Simulation summary

According to HSE06, AgInSeTe (Cc, no. 9) has a lattice parameter a of 8.973 Å, a unit-cell parameter b of 8.978 Å, a length of lattice vector c of 7.570 Å, a D_calc of 5.731 g/cm^3, a ⟨dNN⟩ of 2.677 Å and a lattice angle β of the conventional cell of 125.3 degrees. At the r2SCAN level, SrCoSeO6 (P312, no. 149) shows a lattice parameter a of 4.847 Å and a length of lattice vector c of 5.443 Å. According to r2SCAN, nitrogen substituting for oxygen (NO) in Nb6O (C2/m, no. 12) (1-in-4 replacement) has a lattice parameter a of 4.900 Å, a unit-cell parameter b of 9.663 Å, a length of lattice vector c of 4.889 Å, an average distance from the dopant site to its 6 nearest neighbors of 2.170 Å and a relative change in mean atomic volume of 0.033 %. At the r2SCAN level, ScMn3Ni8 (P3m1, no. 156) shows a lattice parameter a of 4.720 Å and a length of lattice vector c of 7.692 Å. At the HSE06 level, Fr4TlF5 (I4, no. 79) shows a lattice parameter a of 9.599 Å and a length of lattice vector c of 6.239 Å. According to r2SCAN, antimony substituting for bismuth (SbBi) in Ti4SnBiN2 (P-6m2, no. 187) (1-in-4 replacement) has a lattice parameter a of 3.227 Å, a length of lattice vector c of 13.19 Å, an average distance from the dopant site to its 12 nearest neighbors of 3.087 Å and a relative change in mean atomic volume of -0.823 %. At the r2SCAN level, yttrium substituting for lanthanum (YLa) in LaGe2NbO8 (I-4, no. 82) (1-in-4 replacement) shows a lattice parameter a of 4.913 Å, a length of lattice vector c of 11.11 Å, an average distance from the dopant site to its 8 nearest neighbors of 2.333 Å and a relative change in mean atomic volume of -1.629 %. At the r2SCAN level, CuPbAsS3 (Pmn21) shows a lattice parameter a of 7.613 Å, a unit-cell parameter b of 8.148 Å and a length of lattice vector c of 8.953 Å. Experiment gives it a = 7.634, b = 8.076, c = 8.737 Å (diffraction, on the paper's own axes). At the PBEsol level, tin substituting for gallium (SnGa) in 2H-CuGaO2 (P63/mmc, no. 194) (1-in-8 replacement) shows a lattice parameter a of 3.020 Å, a length of lattice vector c of 11.53 Å, an average distance from the dopant site to its 6 nearest neighbors of 2.098 Å and a relative change in mean atomic volume of 4.080 %. According to r2SCAN, carbon substituting for nitrogen (CN) (next to 1 B) in La2YNi2B2N3 (I4/mmm, no. 139) (1-in-15 replacement) has a lattice parameter a of 3.692 Å, a length of lattice vector c of 19.70 Å, a mean dopant–nearest-neighbour distance of 1.500 Å and a relative change in mean atomic volume of 0.525 %. According to rVV10, Cr substituting for Ta (site 1 of 2) in 4Hc-TaSe2 (P63mc) (1 in 12) has a lattice parameter a of 3.488 Å, a length of lattice vector c of 25.79 Å, an average distance from the dopant site to its 6 nearest neighbors of 2.562 Å and a relative change in mean atomic volume of -0.533 %. At the r2SCAN level, In substituting for Ag in Au3Ag2Bi3 (P63/mcm) (1 in 8) shows a lattice parameter a of 8.592 Å, a length of lattice vector c of 5.738 Å, an average distance from the dopant site to its 8 nearest neighbors of 2.946 Å and a relative change in mean atomic volume of 0.948 %. According to r2SCAN, iridium substituting for indium (IrIn) in rhombohedral In2O3 (1-in-12 replacement) has a lattice parameter a of 5.495 Å, a length of lattice vector c of 14.46 Å, an average distance from the dopant site to its 6 nearest neighbors of 2.087 Å and a relative change in mean atomic volume of -1.136 %. At the r2SCAN level, NaBaBO3 (C2/m, no. 12) shows a lattice parameter a of 9.569 Å, a unit-cell parameter b of 5.561 Å and a length of lattice vector c of 6.154 Å. As measured, it has a = 9.561, b = 5.561, c = 6.173 Å (diffraction, on the paper's own axes). According to r2SCAN+D3(BJ), Li2IrCl6 (R-3, no. 148) has a lattice parameter a of 6.139 Å, a length of lattice vector c of 16.78 Å, a D_calc of 3.810 g/cm^3, a ⟨dNN⟩ of 2.370 Å and a mean bond length at the Cl site for 3-fold coordination of 2.445 Å. According to r2SCAN, platinum substituting for nickel (PtNi) in IrNi (R-3m, no. 166) (1-in-16 replacement) has a lattice parameter a of 2.658 Å, a length of lattice vector c of 12.47 Å, an average distance from the dopant site to its 12 nearest neighbors of 2.656 Å and a relative change in mean atomic volume of 1.169 %. According to r2SCAN, Ir5Al (Cmmm, no. 65) has a lattice parameter a of 11.53 Å, a unit-cell parameter b of 11.61 Å and a length of lattice vector c of 7.599 Å. At the HSE06 level, hydrogen substituting for oxygen (HO) (4-fold site) in Zr3GeO8 (Fmm2, no. 42) (1-in-16 replacement) shows a lattice parameter a of 5.027 Å, a length of lattice vector c of 10.43 Å, a mean dopant–nearest-neighbour distance of 1.782 Å and a relative change in mean atomic volume of 0.714 %. At the r2SCAN level, Pb substituting for Mo in A15 Mo3Si (Pm-3n) (1 in 24) shows a lattice parameter a of 4.926 Å, an average distance from the dopant site to its 14 nearest neighbors of 2.932 Å and a relative change in mean atomic volume of 2.220 %. At the HSE06 level, cesium substituting for potassium (CsK) in K2HfH6 (P-62m, no. 189) (1-in-12 replacement) shows a lattice parameter a of 6.406 Å, a length of lattice vector c of 3.278 Å, an average distance from the dopant site to its 9 nearest neighbors of 2.834 Å and a relative change in mean atomic volume of 2.321 %. According to r2SCAN, Co substituting for Ni in HfRuNiZn (Pmmm) (1 in 8) has a lattice parameter a of 3.349 Å, a unit-cell parameter b of 4.097 Å, a length of lattice vector c of 4.153 Å, an average distance from the dopant site to its 12 nearest neighbors of 2.735 Å and a relative change in mean atomic volume of -0.175 %. At the PBEsol level, MnPd5Ga (P4/mmm, no. 123) shows a lattice parameter a of 3.918 Å and a length of lattice vector c of 6.873 Å. According to PBEsol, lanthanum substituting for barium (LaBa) in Ba2Pd3AuIn4 (C222, no. 21) (1-in-6 replacement) has a lattice parameter a of 6.818 Å, a unit-cell parameter b of 6.793 Å, a length of lattice vector c of 10.40 Å, an average distance from the dopant site to its 18 nearest neighbors of 3.582 Å and a relative change in mean atomic volume of -1.273 %. According to r2SCAN, cadmium substituting for palladium (CdPd) (9-fold site) in Pd3Te2 (Cmcm, no. 63) (16.7% Cd doping) has a lattice parameter a of 4.072 Å, a unit-cell parameter b of 12.88 Å, an average distance from the dopant site to its 9 nearest neighbors of 2.997 Å and a relative change in mean atomic volume of 5.699 %. At the r2SCAN level, PtPd3 (I4/mmm, no. 139) shows a lattice parameter a of 3.921 Å, a length of lattice vector c of 7.790 Å, a D_calc of 14.26 g/cm^3, a ⟨dNN⟩ of 2.764 Å and a shortest interatomic contact of 2.764 Å. At the r2SCAN level, Zr2Ti5N7 (R-3m, no. 166) shows a lattice parameter a of 3.069 Å and a length of lattice vector c of 52.62 Å. According to r2SCAN, Nb2VMo (Fm-3m, no. 225) has a lattice parameter a of 6.375 Å, a D_calc of 8.528 g/cm^3, a ⟨dNN⟩ of 2.761 Å and a shortest interatomic contact of 2.761 Å. At the r2SCAN level, Ag3SI (R3, no. 146) shows a lattice parameter a of 6.919 Å and a length of lattice vector c of 8.547 Å. In the lab, it shows a = 6.904, c = 8.456 Å (diffraction). At the PBEsol level, V2FeIr9 (P4/mmm) (remark: not the ground state) shows a lattice parameter a of 3.789 Å and a length of lattice vector c of 11.37 Å. According to r2SCAN, V4Pd5 (I4/mmm, no. 139) has a lattice parameter a of 8.312 Å, a length of lattice vector c of 3.667 Å, a D_calc of 9.645 g/cm^3, a ⟨dNN⟩ of 2.648 Å and a shortest interatomic contact of 2.622 Å. According to r2SCAN, tungsten substituting for niobium (WNb) (3-fold site) in LiBa5Nb4O15 (R-3m, no. 166) (1-in-4 replacement) has a lattice parameter a of 5.786 Å, a length of lattice vector c of 35.59 Å, an average distance from the dopant site to its 3 nearest neighbors of 1.873 Å and a relative change in mean atomic volume of -1.063 %. According to r2SCAN, Ag substituting for Na (site 1 of 2) in Na2TlSbI6 (R3) (1 in 8) has a lattice parameter a of 8.010 Å, a length of lattice vector c of 22.27 Å, an average distance from the dopant site to its 6 nearest neighbors of 3.090 Å and a relative change in mean atomic volume of -0.972 %.